DFT results

cubic Si5Ge3 (P-43m) by r²SCAN -> Poisson's ratio (Hill average) 0.203, Vickers hardness (empirical estimate) 9.817 GPa, longitudinal speed of sound in a polycrystal 7.018 km/s, transverse speed of sound in a polycrystal 4.286 km/s, elastic Debye temperature 510.6 K
zincblende aluminum phosphide by GGA-PBE -> Poisson's ratio (Hill average) 0.251, Vickers hardness (empirical estimate) 7.354 GPa, longitudinal speed of sound in a polycrystal 7.976 km/s, transverse speed of sound in a polycrystal 4.601 km/s, elastic Debye temperature 552.0 K [observed: Knoop hardness 500 kgf/mm² (zincblende, 300 K), Debye temperature 687 K (300 K)]
α-Sn (Fd-3m) by vdW-DF-cx -> Poisson's ratio (Hill average) 0.283, Vickers hardness (empirical estimate) 3.152 GPa, longitudinal speed of sound in a polycrystal 3.512 km/s, transverse speed of sound in a polycrystal 1.933 km/s, elastic Debye temperature 195.6 K [observed: Debye temperature 210 K (gray, calorimetric, low-temperature limit); Sn (I41/amd): Vickers hardness 7 kgf/mm² (microhardness), longitudinal speed of sound 3.32 km/s (polycrystal, 295 K), transverse speed of sound 1.67 km/s (298 K); Sn (tetragonal, I41/amd): Poisson's ratio 0.33 (298 K)]
Hf3InN4 (Pm-3m) by r²SCAN -> Poisson's ratio (Hill average) 0.279, longitudinal speed of sound in a polycrystal 5.733 km/s, transverse speed of sound in a polycrystal 3.172 km/s, elastic Debye temperature 459.4 K
antifluorite magnesium stannide by r2SCAN+D3(BJ) -> Poisson's ratio (Hill average) 0.201, longitudinal speed of sound in a polycrystal 5.136 km/s, transverse speed of sound in a polycrystal 3.143 km/s, elastic Debye temperature 352.2 K [observed: Debye temperature 240 K (300 K)]
cubic silver iodide (Fm-3m) by GGA-PBEsol -> Poisson's ratio (Hill average) 0.365, longitudinal speed of sound in a polycrystal 3.011 km/s, transverse speed of sound in a polycrystal 1.387 km/s, elastic Debye temperature 155.1 K [observed: AgI (B3, F-43m): transverse speed of sound 0.86 km/s (polycrystal); AgI (phase not stated): longitudinal speed of sound 2.29 km/s (298 K), Debye temperature 134 K; AgI (β, P63mc): Poisson's ratio 0.4]
cubic ScRh (Pm-3m), using the YRh cell parameters by r²SCAN -> Poisson's ratio (Hill average) 0.272, longitudinal speed of sound in a polycrystal 4.064 km/s, transverse speed of sound in a polycrystal 2.276 km/s, elastic Debye temperature 278.2 K [observed: unstrained ScRh (CsCl type, Pm-3m): Debye temperature 409 K (calorimetric, extrapolated to 0 K)]
cubic hafnium silicate (F-43m) by GGA-PBE -> Poisson's ratio (Hill average) 0.404, longitudinal speed of sound in a polycrystal 6.479 km/s, transverse speed of sound in a polycrystal 2.598 km/s, elastic Debye temperature 307.5 K